First-principles data

Task: estimate the GGA-PBE result for Mo2Co3Si (P63/mmc).
Answer: largest local spin magnetic moment μ_spin 0.000 Bohr magnetons

Q: What does PBE+U give for Gd2CoNi2Si6 (P2/m)?
A: The largest local spin magnetic moment μ_spin is 6.920 Bohr magnetons.

Task: estimate the PBE+U result for NaO₁₂V₇ (R3̄).
Answer: largest local spin magnetic moment μ_spin 2.560 Bohr magnetons

Task: estimate the r²SCAN result for F₅FeRb₃ (P4/mbm).
Answer: largest local spin magnetic moment μ_spin 3.700 Bohr magnetons

Q: What does GGA-PBE give for Au₆Cs₄Ge₂Ni (R3̄m)?
A: The largest local spin magnetic moment μ_spin is 0.000 Bohr magnetons.

Q: What does HSE give for GdLaO₃ (P3m1)?
A: The largest local spin magnetic moment μ_spin is 6.845 Bohr magnetons.

Task: estimate the r²SCAN result for CrF₉Fe₂ (P3̄m1).
Answer: largest local spin magnetic moment μ_spin 4.270 Bohr magnetons

Q: What does r²SCAN give for Bi₃CoO₆ (P1)?
A: The largest local spin magnetic moment μ_spin is 2.720 Bohr magnetons.

Q: What does GGA-PBE give for Cl₆Cs₂PbV (Fm3̄m)?
A: The largest local spin magnetic moment μ_spin is 2.357 Bohr magnetons.

Q: What does r²SCAN give for Cu₂F₆Ni (P4₂/mnm)?
A: The largest local spin magnetic moment μ_spin is 1.730 Bohr magnetons.

Q: What does PBE+U give for NaVO2 (R-3m) (remark: not the ground state)?
A: The largest local spin magnetic moment μ_spin is 1.734 Bohr magnetons.
Measurements on NaVO2 (C2/m) find an ordered moment of 0.98 μB (powder, for V).

Task: estimate the r²SCAN result for CrN (I4/mmm).
Answer: largest local spin magnetic moment μ_spin 2.322 Bohr magnetons
Measurements on CrN (orthorhombic, Pnma) find an ordered moment of 2.4 μB (for Cr).

Task: estimate the PBE+U result for Rb5Co2FeO6 (I-42d).
Answer: largest local spin magnetic moment μ_spin 4.090 Bohr magnetons

Q: What does HSE give for pyrite CoS₂ (under 3 GPa pressure)?
A: The largest local spin magnetic moment μ_spin is 1.057 Bohr magnetons.
In the lab, CoS2 (pyrite type, Pa-3) at ambient pressure shows an ordered moment of 0.882 μB (single crystal, for Co, 20 K, unpolarised neutron diffraction).

Task: estimate the r²SCAN result for B₂CdO₇V₂ (R3̄c).
Answer: largest local spin magnetic moment μ_spin 1.810 Bohr magnetons

Task: estimate the PBE+U result for Mn₂O₈S₃ (C2/c).
Answer: largest local spin magnetic moment μ_spin 4.650 Bohr magnetons

Q: What does PBE+U give for Ba₄CrO₈Ta (Cmmm)?
A: The largest local spin magnetic moment μ_spin is 2.900 Bohr magnetons.

Q: What does GGA-PBE give for FeLiO₈S₂ (C2/m) (under 2 GPa pressure)?
A: The largest local spin magnetic moment μ_spin is 3.955 Bohr magnetons.
In the lab, FeLiO8S2 (P21/c) at ambient pressure shows an ordered moment of 4.33 μB (for Fe, 1.85 K, neutron powder diffraction).

Task: estimate the GGA-PBE result for O₈TiV₃ (Imm2).
Answer: largest local spin magnetic moment μ_spin 1.064 Bohr magnetons

Q: What does DFT-LDA give for spinel CdCr₂S₄ (ferromagnetically ordered)?
A: The largest local spin magnetic moment μ_spin is 2.797 Bohr magnetons.
In the lab, CdCr2S4 (normal cubic spinel, Fd-3m) shows an ordered moment of 3 μB (single crystal, for Cr, 2 K, SQUID magnetometry).

Q: What does GGA-PBEsol give for Ca₂Mn₂N (P4/mmm) (remark: doubtful: differences from other cells or methods may come from unequal k-meshes, smearings or other settings)?
A: The largest local spin magnetic moment μ_spin is 3.866 Bohr magnetons.

Q: What does r²SCAN give for Tl2CoVF7 (Imma)?
A: The largest local spin magnetic moment μ_spin is 2.790 Bohr magnetons.

Task: estimate the PBE+U result for As₂Fe₂MnO₁₀ (Fddd).
Answer: largest local spin magnetic moment μ_spin 4.620 Bohr magnetons

Task: estimate the DFT-LDA result for ordered NiPS₁.₅Se₁.₅ (R3).
Answer: largest local spin magnetic moment μ_spin 0.931 Bohr magnetons

Q: What does GGA-PBE give for MnS (R-3m)?
A: The largest local spin magnetic moment μ_spin is 4.077 Bohr magnetons.
In experiments on MnS (α, Fm-3m), the ordered moment is 5 μB (for Mn, 4.2 K).

Q: What does mBJ give for Cr₃FeO₆ (R3)?
A: The largest local spin magnetic moment μ_spin is 4.109 Bohr magnetons.

Q: What does DFT-LDA give for BiCaMn₂Sb (P3m1) (ε_[112̄0] = -0.8%, uniaxial)?
A: The largest local spin magnetic moment μ_spin is 3.246 Bohr magnetons.

Q: What does GGA-PBEsol give for HfNbO₈Ti₂ (Cmm2) (under 5 GPa pressure)?
A: The largest local spin magnetic moment μ_spin is 0.232 Bohr magnetons.

Q: What does PBE+U give for CaMn₃O₁₂Pt₄ (Immm)?
A: The largest local spin magnetic moment μ_spin is 4.500 Bohr magnetons.

Task: estimate the PBE+U result for Mn2WO6 (Cmce).
Answer: largest local spin magnetic moment μ_spin 4.160 Bohr magnetons

Q: What does rev-vdW-DF2 give for B₂FeN₃ (R32) ((0001) in-plane biaxial strain of -1.6%)?
A: The largest local spin magnetic moment μ_spin is 0.692 Bohr magnetons, the energy difference ΔE with respect to the unstrained lattice is 9.683 meV/atom and the average in-plane normal stress (+ tensile, − compressive) is -10.85 GPa.

Q: What does PBE+U give for Ni3In2VO8 (R-3m)?
A: The largest local spin magnetic moment μ_spin is 1.780 Bohr magnetons.